DFT results

Within GGA-PBEsol, HfSnSi2O8 (space group Pm) (+2% biaxial strain in the (001) plane) is found to have a lattice constant a of 4.536 Å, a lattice constant b of 3.025 Å, a lattice constant c of 8.920 Å, a density of 6.531 g/cm³, a mean distance to the nearest neighbour of 1.866 Å and a shortest distance from Si to its first shell of neighbours of 1.752 Å.
VReIrPt (space group Pmm2, No. 25) was studied in LAK (remark: doubtful: it includes the strain energy of another functional's geometry), where its formation energy equals -0.45 eV/atom.
NiMn2Se4 (space group Fd-3m, No. 227) (-0.75% strain applied along the [001] axis) was studied in GGA-PBE (remark: doubtful), where its net magnetic moment equals 0.83 μB/atom.
Within PBE+D3(BJ), HfSnO4 (space group P-3m1, No. 164) ((0001) plane strained biaxially by -1%) is found to have a strain normal to the (0001) plane of 0.658 %.
KFe2P2 (space group I4/mmm, No. 139) was studied in MACE-MPA-0 (machine-learned potential) (remark: doubtful: it relaxed to a cell whose proportions differ from the given one's by over 8%), where its formation energy equals -0.55 eV/atom.
When Sb2O3 (orthorhombic, Pccn) is measured, the optical gap is 3.3 eV. Within PW91, Sb2O3 (space group P-3m1, No. 164) is found to have a calculated smallest direct gap of 0.852 eV.
When AlN (hexagonal) is measured, the band gap is 6.2 eV (300 K, direct). Within GW (G0W0 from PBE), AlN (space group P-6m2, No. 187) is found to have a calculated band gap of 2.82 eV.
ordered Sn0.5Ge0.5O2 (space group Cmmm, No. 65) ((001) plane strained biaxially by -2%) was studied in rigid-ion Morse (force field), where its energy relative to the unstrained cell equals 13.25 meV/atom and its mean in-plane stress, positive in tension equals -10.24 GPa.
Measurements on CuInO2 (R-3m) at ambient pressure find a volume of 13.60 Å³/atom (diffraction). CuInO2 (space group P4mm) (at 4 GPa) was studied in PBE+D3(BJ) (remark: doubtful), where its volume equals 11.7 Å³/atom.
Within GGA-PBEsol, Zn2HfGeO6 (space group R3, No. 146) (remark: without LO-TO splitting) is found to have a highest zone-center phonon frequency of 751 cm-1.
Zn2SSe (space group P3m1) was studied in revPBE, where its volume equals 22.4 Å³/atom.
Within MACE-MPA-0 (machine-learned potential), Zr2HfSiO8 (space group Cmmm, No. 65) is found to have a lowest optical phonon at the zone centre (negative if imaginary) of 55.87 cm⁻¹.
Within GGA-PBE, Sr2AlNbO6 (space group P4/mmm, No. 123) is found to have a calculated band gap of 0.52 eV.
CuAl3 (space group I4/mmm, No. 139) was studied in GGA-PBE, where its volume equals 15.2 Å³/atom.
Within DFT-LDA, CaZnO2 (space group C2/m, No. 12) is found to have a volume of 11.4 Å³/atom.
Sc5NiSb9 (space group P4/n, No. 85) was studied in GGA-PBE, where its largest spin moment on one atom equals 0.000 μB.
Within GGA-PBE, ordered Ge0.2Si0.8C (space group I-4m2, No. 119) ((001) plane strained biaxially by +0.8%) (remark: doubtful) is found to have a hole mass (harmonic mean over directions) of 0.471 m_e.
Within GGA-PBEsol, MgPdO2 (space group R-3m, No. 166) is found to have a lowest optical phonon at the zone centre (negative if imaginary) of -142.1 cm⁻¹.
Within GGA-PBE, NbAl2 (space group I4/mmm, No. 139) (at 6 GPa) is found to have a density of states within about 0.2 eV of the Fermi level of 0.670 states/eV per atom and a mean Fermi velocity of 4.716 10⁵ m/s.
Within optB88-vdW, WSTe (space group P-6m2) (P3m1 order with 30% unlike pairs) (remark: doubtful: it includes the strain energy of another functional's geometry) is found to have an energy relative to the P-3m1 order with 10% unlike pairs of 5.395 meV/atom.
In experiments on CaTiO3 (Pnma), the volume is 11.18 Å³/atom (diffraction). Within GGA-PBEsol, cubic CaTiO3 (space group Pm-3m, No. 221) is found to have a volume of 11.3 Å³/atom.
Within GGA-PBEsol, a sheet of TiGePTe2 (-1% biaxial strain in its plane) is found to have a calculated band gap of 0.00 eV.
SrAl2B2S7 (space group R32) was studied in MACE-MPA-0 (machine-learned potential), where its lowest optical phonon at the zone centre (negative if imaginary) equals -97.26 cm⁻¹.
NbSTe (space group P-3m1, No. 164) was studied in PBE+D3(BJ) (remark: doubtful), where its density of states within about 0.4 eV of the Fermi level equals 0.820 states/eV per atom.